{"compound": "wurtzite BN", "expt.": "BN (phase not stated): band gap = 6.4 eV (300 K, indirect)", "method": "PBEsol0", "computed bandgap [eV]": 7.27}
{"compound": "WB4", "space_group": "Immm", "system": "-0.75% biaxial strain in the (001) plane", "expt.": "unstrained WB4 (P63/mmc): volume = 7.42 Å³/atom (diffraction)", "method": "MACE-MPA-0 (machine-learned potential)", "atomic volume [Å³/atom]": 8.6}
{"compound": "layered perovskite Sr2RuO4", "space_group": "I4/mmm", "system": "biaxial ε_∥ = -1.6%, (001) plane", "method": "PBE", "strain perpendicular to the (001) plane [%]": 1.013}
{"compound": "HfTaC2", "space_group": "P4/mmm", "method": "LAK", "E_f [eV per atom]": -0.90}
{"compound": "hexagonal YFe2 intermetallic", "space_group": "P6_3/mmc", "system": "biaxial ε_∥ = +2.25%, (0001) plane", "method": "PBEsol", "strain perpendicular to the (0001) plane [%]": -1.717}
{"compound": "trigonal In6SbAs5", "space_group": "P3m1", "system": "under uniaxial strain of -3% in the [0001] direction, other dimensions fixed", "method": "PBEsol", "computed bandgap [eV]": 0.00}
{"compound": "tin selenide SnSe", "system": "2D slab", "method": "r²SCAN", "remark": "doubtful: it relaxed to a cell whose proportions differ from the given one's by over 8%", "electron affinity χ [eV]": 3.24}
{"compound": "cubic lead tin titanium oxide Pb2SnTiO6", "space_group": "Fm-3m", "method": "PBEsol+U", "m_e* [m₀]": 0.28}
{"compound": "tetragonal strontium tin bromide SrSnBr4", "space_group": "P4/nmm", "method": "LDA", "harmonic mean of the directional hole effective masses [m₀]": 1.022}
{"compound": "hexagonal Be", "space_group": "P6_3/mmc", "expt.": "volume = 8.11 Å³/atom (diffraction)", "method": "PBE", "atomic volume [Å³/atom]": 8.0}
{"compound": "YSc", "space_group": "P-6m2", "method": "PET-MAD-S 1.6 (machine-learned potential)", "atomic volume [Å³/atom]": 29.3}
{"compound": "orthorhombic lanthanum yttrium aluminum oxide LaYAl2O6", "space_group": "Imm2", "method": "HSE06@PBE", "computed bandgap [eV]": 6.08}